Task: estimate the PET-OMAD-S (machine-learned potential) result for TlBiTeSe [C2/m].
Answer: formation energy per atom -0.35 eV per atom

Measurements on Ta (Im-3m) find a C44 of 82.5 GPa (single crystal), a Poisson's ratio of 0.342 (bcc, 298 K), a longitudinal speed of sound of 4.1 km/s (polycrystal, 293 K), a transverse speed of sound of 2.07 km/s (ultrasonic) and a Debye temperature of 228 K (Bloch-Grüneisen fit to resistivity).
Task: estimate the GGA-PBEsol result for Ta [Im-3m].
Answer: second-order elastic constant C44 77.16 GPa, VRH Poisson's ratio 0.349, aggregate compressional wave velocity V_P 4.226 km/s, aggregate shear-wave velocity V_S 2.036 km/s and θ_D from elastic constants 261.4 K

As measured, BeTe (F-43m) at ambient pressure has a density of 5.09 g/cm³. As measured, BeTe (sphalerite, F-43m) at ambient pressure has a = 5.626 Å (298 K).
Q: What does GGA-PBEsol give for zincblende BeTe (under 6 GPa pressure)?
A: The lattice parameter a is 5.454 Å, the density ρ is 5.593 g/cc, the mean distance to the closest neighbouring atom is 2.362 Å, the min. Te–1NN distance is 2.362 Å, the maximum distance from Te to its first-shell neighbors is 2.362 Å and the dilatation ΔV/V is -7.975 %.

Measurements on NiAl (Pm-3m) find a volume of 11.96 Å³/atom (diffraction).
Q: What does r²SCAN give for NiAl [P-6m2]?
A: The mean atomic volume is 12.2 Å^3/atom.

Q: What does PBE0@PBE give for CsRbPdC2 [P3m1]?
A: The calculated energy band gap is 3.35 eV.

Q: What does GGA-PBE give for zinc-blende GaSb [F-43m] (-3% uniaxial strain along [001])?
A: The total energy per atom referenced to zero strain is 4.331 meV per atom and the axial stress under uniaxial loading (tensile positive) is -1.522 GPa.

Experimentally, Pd (Fm-3m) at ambient pressure has a resistivity of 10.7 μΩ cm (293 K).
Q: What does GGA-PBEsol give for Pd [Fm-3m] (under 15 GPa pressure)?
A: The intrinsic resistivity at 300 K is 6.4 μΩ-cm.

Task: estimate the PBEsol on HSE06 bands + SOC result for Janus SnSSe.
Answer: hole mobility within the (001) plane at 300 K 15.25 cm² V⁻¹ s⁻¹, mobility of holes in the c direction at 300 K 23.44 cm² V⁻¹ s⁻¹, average hole mobility in the strained plane at 300 K 15.25 cm² V⁻¹ s⁻¹ and μ_h (300 K, perpendicular to the strained plane) 23.44 cm² V⁻¹ s⁻¹